Calculated properties

compound	system	method	average volume per atom [Å³/atom]	lab value
oP10-FeB$_{4}$	7.5 GPa	PET-OMAD-S (machine-learned potential)	7	FeB4 (Pnnm) at ambient pressure: volume 7.28 Å³/atom (diffraction)